Computed values

compound; symmetry; system; theory; remark; result; measured
Pt; P63/mmc, no. 194; -; RPA@r²SCAN; doubtful: it includes the strain energy of another functional's geometry; energy relative to fcc 46.75 meV/atom; -
HfCuGe; P63/mmc; -; mBEEF; -; mean atomic volume 15 Å³ per atom; -
Na2O2Zn; I4/mmm, no. 139; -; DFT (r2SCAN); doubtful; directional harmonic mean hole mass ⟨1/mh*⟩⁻¹ 1.977 m0; -
MgRh2Zn; Fm-3m; on the lattice of MgRh2Si; hybrid DFT (HSE06); -; computed E_gap 0.0 eV; -
HfSSe; P3m1, no. 156; +1% isotropic strain within the (0001) plane; HSE12s; -; computed E_gap 1.2 eV; -
As4GaNSb4; I-4, no. 82; using the In4GaNAs4 cell parameters; DFT (r2SCAN); -; lowest zone-center optical phonon frequency (negative if imaginary) 21.54 cm^-1; -
B4Mn3; Immm, no. 71; -; hybrid DFT (HSE06); doubtful; E_form -0.1 eV per atom; formation enthalpy = -236.4 kJ/mol (orthorhombic, 298 K)
MgCdGe2P4; I-4; on the lattice of MgCdSi2P4; DFT (r2SCAN); -; "⟨dNN⟩ 2.347 Å; Ge-site bond length averaged over the 4 nearest neighbours 2.295 Å"; -
S3Sr; Pc, no. 7; -; DFT (PBEsol); doubtful; total (electronic + ionic) dielectric constant 10; -
AlSi2Y2; Immm, no. 71; -1% isotropic strain within the (001) plane; PET-OMAD-S (machine-learned potential); -; lowest zone-center optical phonon frequency (negative if imaginary) 120.7 cm^-1; -
c-S2Ti; -; -; PBEsol0; -; mean atomic volume 19 Å³ per atom; S2Ti (C2/m): volume = 39.12 Å³/atom (diffraction)
Ga6MgZr; P4/mmm, no. 123; -; DFT (r2SCAN); -; mean atomic volume 17 Å³ per atom; -
TiRh4Zn2Ge; P4/mmm; -; PET-OMat-S (machine-learned potential); -; "elastic constant C44 80.31 GPa; νH 0.336; polycrystalline longitudinal sound velocity 5.314 km s⁻¹; polycrystalline transverse sound velocity 2.639 km s⁻¹; elastic-constant Debye temperature TD 365.8 K"; -
I5STaTl2; I4mm, no. 107; -; hybrid DFT (HSE06); -; "crystallographic density Dx 5.630 g cm⁻³; ⟨dNN⟩ 2.852 Å; unit-cell edge length a 7.959 Å; unit-cell parameter c 11.70 Å; average bond length from Tl to its 12 closest atoms 4.085 Å"; -
Al2As5In4P; P3m1, no. 156; -; DFT (PBEsol); without LO-TO splitting; highest-frequency Γ mode without LO–TO splitting 369 cm^-1; -
OPb3Sn; Pm-3m, no. 221; using the Ca3SnO cell parameters; hybrid DFT (HSE06); -; mean density of states in a window of roughly ±0.2 eV centred on EF 0.170 states/eV per atom; -
Ba3GeO; Pm-3m, no. 221; -; DFT (PBEsol); -; "polycrystalline shear modulus in the Voigt-Reuss-Hill approximation 26.98 GPa; VRH-averaged elastic modulus E 66.78 GPa; elastic constant C11 83.86 GPa; elastic constant C12 21.69 GPa; elastic constant C44 24.54 GPa; νH 0.238"; -
CdInSc2; Fm-3m, no. 225; -; DFT (PBEsol); -; "mean density of states in a window of roughly ±0.2 eV centred on EF 0.900 states/eV per atom; Fermi velocity averaged over the Fermi surface 2.365 10⁵ m/s"; -
CuNO3; R-3c, no. 167; -; vdW-DF2; -; computed E_gap 0.4 eV; -
HMo2; I41/amd, no. 141; -; SG4; -; mean atomic volume 11 Å³ per atom; -
C2GeInTi4; P-6m2, no. 187; -; PET-MAD-S 1.6 (machine-learned potential); -; lowest zone-center optical phonon frequency (negative if imaginary) 77.82 cm^-1; -
AgPtZr; I4mm, no. 107; -; hybrid DFT (HSE06); -; computed E_gap 0.0 eV; -
Ag5Pt; P-6m2, no. 187; -; hybrid DFT (HSE06); -; mean density of states in a window of roughly ±0.2 eV centred on EF 0.245 states/eV per atom; -
ordered CaS0.75Se0.25; P4/mmm, no. 123; -; DFT (LDA); -; computed minimum vertical band gap 2.071 eV; -
Rh2ScSi2; I4/mmm, no. 139; using the ScCu2Si2 cell parameters; hybrid DFT (HSE06); -; computed E_gap 0.0 eV; -
GePt2SnTi2; R3m, no. 160; -; DFT (PBEsol); -; computed E_gap 0.8 eV; -
AuBa2P; Fm-3m, no. 225; -; TASK; -; conduction-band effective mass 0.21 m0; -
BrF6Rb; R-3m, no. 166; -; TM; -; E_form -1.6 eV per atom; -
Al3AsIn3N5; P3m1, no. 156; -; DFT (LDA); doubtful: it includes the strain energy of another functional's geometry; E_form -0.7 eV per atom; -
MgMnSe2; Cm, no. 8; -; DFT (PBEsol); "not the ground state; without LO-TO splitting"; highest-frequency Γ mode without LO–TO splitting 286 cm^-1; -
Al3Ba2Sn; Pmm2, no. 25; -; DFT (PBEsol); -; "crystallographic density Dx 4.253 g cm⁻³; ⟨dNN⟩ 2.955 Å; unit-cell edge length a 4.592 Å; b-axis length 5.074 Å; unit-cell parameter c 7.948 Å; Al-site bond length averaged over the 3 nearest neighbours 2.632 Å"; -
ordered Sn0.75Ge0.25O2; P-4m2, no. 115; -; DFT (PBEsol); -; mean atomic volume 13 Å³ per atom; -